At the GGA-PBEsol level, ZnMn3Te4 (space group P-3m1) shows a net moment of 1.4 μB per atom. In experiments on FeCr2S4 (spinel, Fd-3m) at ambient pressure, the saturation moment per atom is 0.214 μB. At the GGA-PBE level, spinel iron chromium sulfide (space group Fd3̄m) (under 5 GPa pressure) shows a net moment of 0.3 μB per atom. According to RPBE, tetragonal Mn₃Co₃Sn₂ (space group P4̄m2) (-2.4% equibiaxial strain in (001)) has a net moment of 1.4 μB per atom. According to PBE+U, Y2FeAlO6 (space group Fm-3m) (at 5 GPa) has a net moment of 0.5 μB per atom. At the optB88-vdW level, tetragonal Ca₂MoFeSi₂ (space group P4̄m2) shows a net moment of 0.4 μB per atom. At the RPBE level, stannite CFTS (ε_[110] = +4.5%, uniaxial) shows a net moment of 0.5 μB per atom. At the vdW-DF level, hexagonal RhCo (space group P6̄m2) (+1.2% equibiaxial strain in (101̄0)) shows a net moment of 1.3 μB per atom. According to LAK, orthorhombic V₂Se₅ (space group Cmmm) has a net moment of 0.1 μB per atom. According to WC, MnFe2Ni9 (space group P4/mmm) (+1% biaxial strain in the (001) plane, other dimensions held) has a net moment of 1.2 μB per atom. According to GGA-PBEsol, cubic GdPtHgMg (space group F4̄3m) has a net moment of 1.8 μB per atom. At the GGA-PBEsol level, CsCuVN2 (space group P-4m2) (on the lattice of RbCuVN2) shows a net moment of 0.1 μB per atom. Experiment gives MnCoNiGe (alloy, Fm-3m) a saturation moment per atom of 1.025 μB (5 K, magnetisation isotherm to 50 kOe). According to r²SCAN, cubic MnCoNiGe (space group F4̄3m) has a net moment of 1.5 μB per atom. As measured, unstrained FePt (P4/mmm) has a net moment of 1.7 μB/atom. According to r²SCAN, fct iron platinum (-0.8% equibiaxial strain in (001)) has a net moment of 1.7 μB per atom. At the LDA+U level, monoclinic manganese phosphorus trisulfide (space group C2/m) (ε_[010] = +2.25%, uniaxial) shows a net moment of 0.0 μB per atom. According to r²SCAN, hexagonal CoZn (space group P6̄m2) (+2.25% equibiaxial strain in (0001)) has a net moment of 0.8 μB per atom. At the r²SCAN level, monoclinic H₄CuO₂Cl₂ (space group C2/m) (remark: not the ground state) shows a net moment of 0.1 μB per atom. At the GGA-PBEsol level, monoclinic CoZnO₂ (space group Cm) (-1.5% equibiaxial strain in (001)) shows a net moment of 0.0 μB per atom. According to vdW-DF-C09, trigonal V₂S₃Se (space group P3m1) (lattice parameters set to Hf₂S₃Se values) has a net moment of 0.3 μB per atom. According to r²SCAN, tetragonal Cs₂RbFeF₅ (space group P4/mbm) has a net moment of 0.4 μB per atom. According to GGA-PBEsol, FeCoB2 (space group Amm2) has a net moment of 0.2 μB per atom. At the SCAN level, cubic La₂FeAlO₆ (space group Fm3̄m) shows a net moment of 0.1 μB per atom. At the TPSS level, tetragonal WCo₃PtNi₃ (space group P4̄m2) shows a net moment of 0.4 μB per atom. At the GGA-PBE level, VS2 (space group Imma) shows a net moment of 0.3 μB per atom. According to r²SCAN, LaFe3B4O12 (space group R32) (-0.75% biaxial strain in the (0001) plane) (remark: not the ground state) has a net moment of 0.8 μB per atom.